Hg3Zn3SeTe5 in P3m1 was studied in Stillinger-Weber (force field), where its cell volume per atom equals 30 Å^3/atom.
Within LDA, Co$_2$Ir in P$\bar{3}$m1, trigonal (ε_[0001] = +2.4%, uniaxial) (remark: not the ground state) is found to have a theoretical VBM–CBM gap of 0.0 eV.
Within r2SCAN, HfO$_8$Si$_2$Ti in Immm, orthorhombic is found to have an electron effective mass m* of 0.90 m0.
Within PET-OMat-S (machine-learned potential), NiRu in P4/mmm, tetragonal is found to have a cell volume per atom of 12 Å^3/atom.
Cl$_5$Cr$_2$ in C2/c, monoclinic was studied in LDA, where its cell volume per atom equals 20 Å^3/atom.
Within PBEsol, Co2OS in P-6m2 is found to have a lowest optical-branch frequency at the BZ center (negative for an imaginary mode) of 153.7 1/cm.
Within rigid-ion Morse (force field), Ba$_2$O$_6$TiZr in Fm$\bar{3}$m, cubic (+1% (001) biaxial strain) (remark: without LO-TO splitting) is found to have an ω$_{max}$(Γ) of 843 1/cm.
InGa3Te4 in P3m1 (-2% uniaxial strain along [1-100]) was studied in PBE+D4 (remark: doubtful: the gap is so narrow that the bands may be crossed or inverted), where its theoretical VBM–CBM gap equals 0.1 eV.
Within PBE+D3(BJ), zinc-blende BSb (remark: without LO-TO splitting) is found to have an ω$_{max}$(Γ) of 600 1/cm.
Within r2SCAN, Cu$_2$GaInO$_4$ in C2/m, monoclinic is found to have a minimum distance from In to its nearest neighbors of 2.152 Å and a maximum first-shell In–neighbour separation r$_{max}$ of 2.177 Å.
Within PBEsol, Ni$_3$PdSi$_2$ in P$\bar{3}$m1, trigonal (under 6 GPa) is found to have a theoretical VBM–CBM gap of 0.0 eV.
CGa$_2$S in R3m, rhombohedral (ε_[0001] = -1%, uniaxial) was studied in PBEsol, where its cell volume per atom equals 16 Å^3/atom.
Within MACE-MPA-0 (machine-learned potential), BiCd$_2$ in P6/mmm, hexagonal (remark: doubtful: it relaxed to a cell whose proportions differ from the given one's by over 8%) is found to have a cell volume per atom of 27 Å^3/atom.
Ag$_3$Ca$_2$Ga$_3$ in Pm, monoclinic (+1.5% (010) biaxial strain) was studied in vdW-DF2, where its density of states within about 0.2 eV of the Fermi energy equals 0.496 states/eV per atom.
Within LAK, Hf$_3$O$_8$Ti in Cmmm, orthorhombic (remark: doubtful: it includes the strain energy of another functional's geometry) is found to have an energy per atom referenced to the Immm atomic arrangement of -1.146 meV per atom.
Fe2CO in R-3m (spins ferromagnetic) was studied in PBEsol (remark: doubtful: it includes the strain energy of another functional's geometry), where its formation energy per atom equals -0.2 eV/atom.
Within PBE, Ni4AgCuSn2 in P4/mmm (+1.5% shear strain between [100] and [001]) is found to have a density of states within about 0.2 eV of the Fermi energy of 0.596 states/eV per atom, an E$_{strain}$ of 0.754 meV per atom and a shear component of the stress tensor of 1.183 GPa.
Within PBEsol, N$_2$NbTi in Pmm2, orthorhombic is found to have a crystallographic density D$_x$ of 6.942 g/cm^3, an average nearest-neighbor distance of 2.164 Å, an a-axis lattice constant of 2.768 Å, a unit-cell parameter b of 2.899 Å, a c-axis lattice parameter of 5.030 Å and a ⟨d$_{NN}$⟩ (Nb site, 6-fold coordination) of 2.187 Å.
A 2D sheet of CdS was studied in WC, where its CBM depth below vacuum equals 4.5 eV.
Within PBE, CaO$_3$Ti in Pm$\bar{3}$m, cubic (with the lattice vectors of CaZrO$_3$) is found to have an electron effective mass m* of 0.67 m0.
trigonal Te in P3221 (-1.5% biaxial strain in the (0001) plane) was studied in PET-OMat-S+D3(BJ) (machine-learned potential), where its E$_{strain}$ equals 0.339 meV per atom and its mean in-plane stress σ$_∥$ (positive = tensile) equals -0.118 GPa.
Within PBEsol, C$_3$Hf$_2$NZr$_2$ in R$\bar{3}$m, rhombohedral (+2.4% (0001) biaxial strain) is found to have a relative change in the (0001) interplanar spacing of -1.295 %.
Within PBE, GaIr$_2$Sb in P$\bar{6}$m2, hexagonal is found to have a single-crystal elastic constant C13 of 122.9 GPa, a single-crystal elastic constant C33 of 341.7 GPa and a single-crystal elastic constant C44 of 94.57 GPa.
NbWTi2O8 in Pm (-0.5% biaxial strain in the (001) plane) was studied in LDA, where its density of states within about 0.4 eV of the Fermi energy equals 0.407 states/eV per atom, its E$_{strain}$ equals 0.444 meV per atom and its mean in-plane stress σ$_∥$ (positive = tensile) equals -1.385 GPa.
LaNdO$_3$ in P3m1, trigonal (-1% (0001) biaxial strain) was studied in PBE, where its cell volume per atom equals 16 Å^3/atom.
B2 AgY was studied in MACE-MPA-0 (machine-learned potential), where its Voigt–Reuss–Hill shear modulus equals 29.88 GPa, its isotropic Young's modulus in the Voigt–Reuss–Hill (VRH) scheme equals 77.14 GPa, its single-crystal elastic constant C11 equals 92.32 GPa, its single-crystal elastic constant C12 equals 46.09 GPa, its single-crystal elastic constant C44 equals 35.47 GPa and its VRH Poisson's ratio equals 0.291. In experiments on it, the C11 is 102.4 GPa (300 K, experiment quoted from Morris et al. 2004), the C12 is 54 GPa (300 K, experiment quoted from Morris et al. 2004) and the C44 is 37.2 GPa (300 K, experiment quoted from Morris et al. 2004).
LaLuO$_8$Ta$_2$ in C2, monoclinic (-3.6% (100) biaxial strain) was studied in HSE06@PBE, where its theoretical direct band gap equals 5.872 eV.
AsGaIn$_3$Sb$_3$ in Amm2, orthorhombic was studied in PBEsol, where its crystallographic density D$_x$ equals 5.636 g/cm^3, its average nearest-neighbor distance equals 2.686 Å, its a-axis lattice constant equals 4.455 Å, its unit-cell parameter b equals 8.946 Å, its c-axis lattice parameter equals 12.63 Å and its ⟨d$_{NN}$⟩ (Sb site, 4-fold coordination) equals 2.769 Å.
Within RPBE, a 2D sheet of Pt$_2$Te$_6$W is found to have a work function Φ of 3.9 eV.
Within PBE, MoO$_{12}$W$_3$ in R$\bar{3}$, rhombohedral (remark: doubtful) is found to have a direction-averaged hole mass m$_h$ (harmonic mean) of 1.913 m0.
Within PBE, FeMgSc$_2$Sn$_3$ in Pnma, orthorhombic is found to have a net spin moment of 0.0 μB per atom.
TaWAs2 in Pmm2 (-1.2% biaxial strain in the (100) plane) was studied in r2SCAN+SOC, where its density of states within about 0.2 eV of the Fermi energy equals 0.379 states/eV per atom and its average v$_F$ equals 4.222 10⁵ m/s.